First-principles data

Task: estimate the PBE result for HfW2NbC4 [No. 25].
Answer: mean atomic volume 11.4 Å³ per atom

Task: estimate the r2SCAN+D3(BJ) result for trigonal Se [No. 152] (-1% uniaxial strain parallel to [11-20]).
Answer: mean atomic volume 26.9 Å³ per atom
Experiment gives unstrained Se (P3221) a volume of 27.10 Å³/atom (diffraction).

Q: What does PBE give for Ta2O5 [No. 55]?
A: The mean atomic volume is 17.8 Å³ per atom.
As measured, Ta2O5 (Pmmm) has a volume of 12.73 Å³/atom (diffraction).

Task: estimate the PBE result for Sc2VIr5B2 [P4/mbm].
Answer: mean atomic volume 13.6 Å³ per atom
In experiments on it, the volume is 13.45 Å³/atom (diffraction).